Computed values

[r²SCAN] TiVNi2Si2 (P21/m): shear modulus μ = 108 GPa, modulus of elasticity = 272 GPa
[r²SCAN] CrB2 (R-3m): shear modulus μ = 252 GPa, modulus of elasticity = 585 GPa [measured: CrB2 (P6/mmm): shear modulus 175 GPa (single crystal, 300 K, rectangular parallelepiped resonance), Young's modulus 540 GPa]
[r²SCAN] EuGe2 (P-3m1): shear modulus μ = 27.3 GPa, modulus of elasticity = 70 GPa
[r²SCAN] CrAu4 (I4/m): shear modulus μ = 37 GPa, modulus of elasticity = 103 GPa
[r²SCAN] Mn3Ru (P4/mmm): shear modulus μ = 77 GPa, modulus of elasticity = 194 GPa
[r2SCAN+rVV10] FeS (I-4m2): shear modulus μ = 21 GPa, modulus of elasticity = 57 GPa
[r2SCAN+rVV10] SrGeP2 (I-42d): shear modulus μ = 19 GPa, modulus of elasticity = 51 GPa
[GGA-PBE] MgVH4 (R-3m): shear modulus μ = 60 GPa, modulus of elasticity = 147 GPa
[GGA-PBE] Pt2Al (C2/m): shear modulus μ = 64.1 GPa, modulus of elasticity = 174 GPa
[r2SCAN+rVV10] Pb2PaO4I (P4/mmm): shear modulus μ = 39 GPa, modulus of elasticity = 100 GPa
[GGA-PBE] HoWC2 (Pnma): shear modulus μ = 119.6 GPa, modulus of elasticity = 302 GPa
[r2SCAN+rVV10] K2Ca(CO3)2 (R-3m): shear modulus μ = 24 GPa, modulus of elasticity = 63 GPa
[r2SCAN+U] MnSbO2F4 (P1): shear modulus μ = 40.1 GPa, modulus of elasticity = 93 GPa
[GGA-PBE] ReOs3 (P6_3/mmc): shear modulus μ = 252.1 GPa, modulus of elasticity = 624 GPa
[GGA-PBE] CrB-type NiB: shear modulus μ = 110 GPa, modulus of elasticity = 289 GPa
[r2SCAN+rVV10] 6R-PbI2: shear modulus μ = 7 GPa, modulus of elasticity = 17 GPa [measured: PbI2 (CdI2 type, P-3m1): shear modulus 6.59 GPa (298 K, Hill average from single-crystal constants, Brillouin scattering)]
[r²SCAN] Pt8B (Fm-3m): shear modulus μ = 28 GPa, modulus of elasticity = 82 GPa
[r²SCAN] Cs2Ti2O5 (C2/m): shear modulus μ = 31 GPa, modulus of elasticity = 79 GPa
[r²SCAN] full-Heusler Co2VSi: shear modulus μ = 110 GPa, modulus of elasticity = 287 GPa
[GGA-PBE] Ta2BAs (P63/mmc): shear modulus μ = 137.3 GPa, modulus of elasticity = 336 GPa
[r²SCAN] YNiSi3 (Cmcm): shear modulus μ = 94 GPa, modulus of elasticity = 226 GPa
[r²SCAN] Ti5Be2B4 (Immm): shear modulus μ = 148 GPa, modulus of elasticity = 343 GPa
[r²SCAN] EuMgSi (Pnma): shear modulus μ = 37 GPa, modulus of elasticity = 89 GPa
[r²SCAN] NiBeSi (Pnma), spin-unpolarized: shear modulus μ = 97 GPa, modulus of elasticity = 246 GPa
[r²SCAN] YbC6 (P6_3/mmc): shear modulus μ = 116 GPa, modulus of elasticity = 285 GPa
[r2SCAN+U] MnAlBO4 (Pnma): shear modulus μ = 90 GPa, modulus of elasticity = 232 GPa
[r²SCAN] KNb2CTe2 (P-3m1): shear modulus μ = 39 GPa, modulus of elasticity = 101 GPa
[r²SCAN] Lu2CoGa8 (P4/mmm): shear modulus μ = 52.8 GPa, modulus of elasticity = 133 GPa
[r²SCAN] ScF3 (P-3m1): shear modulus μ = 49 GPa, modulus of elasticity = 128 GPa
[r2SCAN+rVV10] post-perovskite NaMgF3: shear modulus μ = 41 GPa, modulus of elasticity = 104 GPa [measured: NaMgF3 (orthorhombic perovskite): shear modulus 46.7 GPa (298 K, isotropic average)]
[r²SCAN] Y2AgGa3 (P3m1): shear modulus μ = 51 GPa, modulus of elasticity = 126 GPa
[r²SCAN] Ni2Be9Si (R3m), spin-unpolarized: shear modulus μ = 154 GPa, modulus of elasticity = 346 GPa